Calculated properties

## CoFe3(100) (Pmma), 7.9-Å-thick slab
PBEsol results
density of states N(E) averaged over approximately E_F ± 0.2 eV: 0.814 states/eV per atom
maximum spin magnetic moment on a single atom: 2.737 μB

## HfO7SiY2 (Cm)
LDA results
lattice parameter a: 6.742 Å
lattice parameter b: 9.065 Å
lattice constant c: 5.123 Å
crystallographic density D_x: 5.357 g cm⁻³
mean NN distance: 1.840 Å
mean nearest-neighbour (NN) distance of hafnium for a coordination number of 4: 1.942 Å

## ordered Li4PBr0.5Cl0.5 (P2/m)
HSE06 results
theoretical largest spacing between adjacent energy levels near the Fermi level: 1.587 eV
theoretical occupied-unoccupied gap: 1.587 eV

## LiBe2PbGe (P4/nmm), Si substituting for Ge, 1 in 6
PBE results
substitution energy E_sub: -0.01 eV

## Hf2Ta2VC5 (R3m), N substituting for C (site 4 of 5), 20% N
PBEsol results
density of states N(E) averaged over approximately E_F ± 0.4 eV: 0.304 states/eV per atom

## Al3AsPSb (P3m1), neutral oxygen interstitial defect, simulation box of 24 atoms
HSE03 results
theoretical largest spacing between adjacent energy levels near the Fermi level: 0.806 eV
theoretical occupied-unoccupied gap: 0.806 eV

## ordered Zn0.5Cd0.5Se0.5Te0.5 (Cm)
PBE results
average volume per atom: 29.9 Å³ per atom

## BSb, germanium at the boron position in a sheet, substitution level 1/16
RPBE results
net μ_spin per cell: 1 μB
maximum spin magnetic moment on a single atom: 0.200 μB

## D022 Al3Nb(100), 7.7-Å-thick slab
rVV10+SOC results
remark: doubtful: it includes the strain energy of another functional's geometry
surface energy per unit area: 2.14 J/m²

## ordered Ga0.2Al0.8P(11-20) (R3m), 5.8-Å-thick slab
HSE03 results
E_vac − E_CBM: 5.06 eV

## MgO6Ta2 (P42/mnm)
PBEsol results
lattice parameter a: 4.733 Å
lattice constant c: 9.187 Å
crystallographic density D_x: 7.780 g cm⁻³
mean NN distance: 1.992 Å
minimum atomic pair distance r_min: 1.976 Å
measured: a = 4.719, c = 9.213 Å (polycrystal, X-ray diffraction)

## CaO4W(001) (I41/a), 5.8-Å-thick slab
PBE results
valence band maximum below the vacuum level: 7.55 eV

## LaTe, thin (001)-oriented layer, ~10 Å thick, outermost La replaced by Ce
WC results
density of states N(E) averaged over approximately E_F ± 0.2 eV: 3.993 states/eV per atom
maximum spin magnetic moment on a single atom: 0.000 μB

## ordered In1.5Ga0.5O3 (R3)
SevenNet-l3i5 (machine-learned potential) results
formation enthalpy: -1.61 eV per atom

## CdCl2 (R-3m), 2D sheet, thickness 1 layer
r²SCAN+D4 results
valence band maximum below the vacuum level: 8.36 eV

## InGa5N6 (P3m1), C substituting for N (site 1 of 6), 1 in 18
WC results
theoretical largest spacing between adjacent energy levels near the Fermi level: 0.876 eV
theoretical occupied-unoccupied gap: 0.000 eV

## Al2N3Sc(10-10) (P-3m1), 9.1-Å-thick slab
SevenNet-l3i5 (machine-learned potential) results
surface energy per unit area: 1.00 J/m²

## Bi4S3Se3, sheet
HSE06 results
theoretical VBM–CBM gap: 1.65 eV

## SrZrNi4P4 (C2/m), neutral O interstitial, 30-atom cell, from the pure elements
PBEsol results
E_form: -0.75 eV

## InO7ScSi2 (C2), gallium at the silicon position, substitution level 1/6
LDA results
net μ_spin per cell: 1 μB
maximum spin magnetic moment on a single atom: 0.303 μB

## C40 NbSi2(0001) (P6422), 8.8-Å-thick slab
PBEsol results
surface energy per unit area: 2.50 J/m²

## GeSiTi(001) (C2/c), 4.3-Å-thick slab
LDA results
density of states N(E) averaged over approximately E_F ± 0.2 eV: 0.783 states/eV per atom

## ordered Mg0.6Zn0.4O (R-3m)
PBEsol results
lattice parameter a: 3.000 Å
lattice constant c: 36.53 Å

## C40 VSi2 (P6422), (0001) surface, 8.4 Å film
BLYP results
WF: 3.57 eV
measured: VSi2 (P6222): work function 3.2 eV (298 K)

## AlBiLaO6Sc (I-4)
PBEsol results
ΔH_mix relative to La2ScAlO6 (I4/m) and Bi2ScAlO6 (I4/m): -1.893 meV/atom

## AgP2 (P21/c), germanium at the phosphorus position (5-fold site), substitution level 1/16
PBEsol results
lattice parameter a: 6.289 Å
lattice parameter b: 4.992 Å
lattice constant c: 7.735 Å
doped-site bond distance d_avg, averaged over the 5 nearest neighbours: 2.471 Å
lattice volume change on a per-atom basis: 0.334 %

## 4H-NbSe2 (P-6m2), sheet, 4 layers
PBE+D3(BJ) results
mean NN distance: 2.592 Å
thickness t measured between outermost atomic centres: 21.95 Å
average spacing between neighboring layers: 6.189 Å

## ordered In0.5Ga0.5P0.5As0.5 (R3m)
PET-OMat-S (machine-learned potential) results
average volume per atom: 25.2 Å³ per atom

## Li3S3Sb (R-3)
LAK results
remark: doubtful: it includes the strain energy of another functional's geometry
formation enthalpy: -1.05 eV per atom

## CN2Ti2V (P3m1), neutral vacant titanium site (next to 6 N), 24-atom cell, chemical potentials of the pure elements
PBEsol results
E_form: 3.94 eV

## PbSiGeC (I212121)
PET-OMat-S (machine-learned potential) results
Voigt–Reuss–Hill shear modulus: 37.53 GPa
polycrystalline Young's modulus (Hill): 95.61 GPa
largest normal-mode wavenumber at the simulation cell's Brillouin-zone center: 706.4 cm-1
ΔH_mix relative to PbSiGe2 (P-4m2) and PbSiC2 (P-4m2): 115.8 meV/atom
polycrystalline Poisson's ratio ν (Hill average): 0.274
polycrystalline longitudinal sound velocity: 4.227 km/s

## Pd2Si2Th, thin (100)-oriented layer, ~10 Å thick, outermost Pd replaced by Mn
PBEsol results
mean NN distance: 2.538 Å
thickness t measured between outermost atomic centres: 8.390 Å
d_NN between a substituted site and the rest of the film: 2.352 Å